First-principles data

orthorhombic ordered Zr0.5Ti0.5O2 (#65), -2% equibiaxial strain in (001) by HSE06 → calculated bandgap energy 3.7 eV; vs experiment: unstrained Zr0.5Ti0.5O2 (alloy, Pbcn): band gap 3.65 eV (diffuse reflectance at room temperature)
cubic Cs2CuAlCl6 (#225) by rev-vdW-DF2 → calculated bandgap energy 0.4 eV